{"formula": "Pb₇C₄Ge₃", "sg": "R3m, No. 160", "case": "at 3 gigapascals", "xc": "GGA-PBE", "volume [Å³/atom]": 23.5}
{"formula": "zirconia (ZrO₂)", "sg": "Pca2₁, No. 29", "case": "(001) in-plane biaxial strain of -2%", "experiment": "unstrained ZrO2 (Pca21): volume 11.28 Å³/atom (diffraction)", "xc": "PET-MAD-S 1.6 (machine-learned potential)", "volume [Å³/atom]": 11.1}
{"formula": "hexagonal dinickel silicide", "experiment": "volume 10.22 Å³/atom (diffraction)", "xc": "PET-OMat-S (machine-learned potential)", "volume [Å³/atom]": 10.9}
{"formula": "GaAl₂BAs₄", "sg": "P4̄2m, No. 111", "case": "(001) in-plane biaxial strain of +2.4%", "xc": "GFN1-xTB (tight binding)", "volume [Å³/atom]": 20.2}